Crystal & Space group & System & Theory & Remark & Computed minimum direct band gap [eV] & experiment \\
\hline
KLiO$_{8}$I$_{2}$ & R$\bar{3}$m & under an applied pressure of 2.5 GPa & GLLB-SC & - & 4.512 & - \\
In2AlN3 & P3m1 & +2% biaxial strain in the (10-10) plane & PBE & doubtful: the gap is so narrow that the bands may be crossed or inverted & 0.043 & - \\
MgZnTe$_{2}$ & P3m1 & biaxially strained by +4.5% in the (11$\bar{2}$0) plane & PBEsol & - & 0.839 & - \\
NaO$_{4}$I & I4$_{1}$/a & uniaxial strain ∥ [110]: +2.4%, transverse dimensions constant & AM05 & - & 1.993 & - \\
zinc-blende CdS & F$\bar{4}$3m & biaxially strained by -1% in the (001) plane & HSE06 & - & 2.200 & unstrained CdS (sphalerite, F-43m): band gap = 2.4 eV \\
KBiZr$_{2}$O$_{6}$ & P4/mmm & - & PBE & - & 2.568 & - \\
Ga$_{2}$AlBP$_{4}$ & Cm & - & PBEsol & - & 1.005 & - \\
SnGeSi$_{3}$ & Cm & - & LDA & - & 0.519 & - \\
InBPSb & R3m & - & HSE06@PBE & - & 1.178 & - \\
In$_{2}$SeS & Pm & uniaxial strain ε = -2% along [100] & HSE06@PBE & - & 1.301 & - \\
InGe$_{2}$SbTe$_{5}$ & P3m1 & - & HSE06 & - & 0.716 & - \\
AlN & P6$_{3}$/mmc & uniaxial strain ε = +1.5% along [11$\bar{2}$0] & GW (G0W0 from PBE) & - & 6.547 & AlN (F-43m): smallest direct gap = 5.93 eV (film, spectroscopic ellipsometry) \\
GaAlO$_{3}$ & R32 & biaxially strained by -3.6% in the (10$\bar{1}$0) plane & GW (G0W0 from PBE) & - & 6.310 & GaAlO3 (alloy, R-3c): band gap = 6.45 eV (film, XPS energy-loss onset) \\
MgZnO$_{2}$ & R$\bar{3}$m & - & PBE0@PBE & - & 5.250 & MgZnO2 (alloy, P63mc): band gap = 4.5 eV (film) \\
LiZnPSe$_{4}$ & I$\bar{4}$ & in the unit cell of LiZnPS$_{4}$ & HSE06 & - & 2.651 & - \\
SiCN$_{2}$H$_{5}$BrCl$_{2}$ & Pmm2 & under an applied pressure of 1 GPa & rev-vdW-DF2 & - & 1.069 & - \\
Cd$_{2}$ZnTe$_{3}$ & Imm2 & - & PBE & - & 0.868 & - \\
Rb3K3Au2O2 & P-4m2 & +2.4% uniaxial strain along [110] & revPBE+D3(BJ) & - & 0.311 & - \\
W$_{2}$SSe$_{3}$ & P$\bar{3}$m1 & - & GFN1-xTB (tight binding) & - & 1.964 & - \\
InGaSe$_{3}$ & P6$_{3}$/mmc & - & r2SCAN & doubtful: the gap is so narrow that the bands may be crossed or inverted & 0.562 & - \\
K5CuSe3 & P-62m & - & r2SCAN & - & 0.915 & - \\
2H-AlP & - & - & HSE06@PBE & - & 3.150 & AlP (cubic, F-43m): smallest direct gap = 3.6 eV (4.2 K, at Γ point) \\
Hf$_{3}$ZrO$_{8}$ & P$\bar{4}$m2 & biaxially strained by -2.4% in the (001) plane & GW (G0W0 from PBE) & - & 6.114 & - \\
Pb$_{2}$HfTiO$_{6}$ & P4/mmm & under an applied pressure of 10 GPa & rSCAN & - & 1.968 & - \\